Calculated properties

At the hybrid DFT (HSE06) level, Ba2IrO3 (Immm, No. 71) shows a computed band gap of 0.00 eV.
According to DFT (r2SCAN), the IrIn3 (010) surface (Cmcm, No. 63) (9.6 Å thin film) has a computed band gap of 0.00 eV. As measured, bulk IrIn3 (P42/mnm) has a band gap of 0 eV (metallic, no gap).
According to DFT (r2SCAN), the Rh4Pt5Zn (110) surface (P4/mmm, No. 123) (7.7 Å thin film) has a computed band gap of 0.00 eV.
According to r2SCAN+D3(BJ), Zr2Sn3S7Se3 (Cm, No. 8) has a computed band gap of 1.09 eV.
According to hybrid DFT (HSE06), the (10-10) surface of Sc3Ir2In3 (P-62m) (12.8 Å film) has a computed band gap of 0.00 eV.
At the HISS level, the ScCuOS (11-20) surface (R-3m, No. 166) (7.2 Å thin film) shows a computed band gap of 2.68 eV.
At the DFT (r2SCAN) level, the SrCa2Zn2Ga2 (11-20) surface (R-3m, No. 166) (11.2 Å thin film) shows a computed band gap of 0.00 eV.
According to hybrid DFT (HSE06), the (100) surface of Sr2CeO4 (Pbam) (12.1 Å film) has a computed band gap of 3.32 eV.
According to DFT-PBEsol, ordered MgZr0.5Ti0.5O3 (P21/c, No. 14) has a computed band gap of 2.94 eV.
According to DFT-PBEsol, HfTa2WSi2 (Fmm2, No. 42) has a computed band gap of 0.00 eV.
According to DFT (r2SCAN), Y3Cu4Si3Ge (Imm2, No. 44) has a computed band gap of 0.00 eV.
According to mTASK, ordered Ge0.4Si0.6 (C2/c, No. 15) has a computed band gap of 1.29 eV.
According to PBEsol+D3(BJ)+SOC, La4SiGeBr4 (P2/m) has a computed band gap of 0.25 eV.
At the DFT (LDA) level, the V4NiGa (010) surface (Cmmm, No. 65) (6.2 Å thin film) shows a computed band gap of 0.00 eV.
At the DFT (LDA) level, Ni2CuAl4 (Cm, No. 8) shows a computed band gap of 0.00 eV.
According to HISS, the Pd2Au5Ag2 (100) surface (C2/m, No. 12) (8.5 Å thin film) has a computed band gap of 0.00 eV.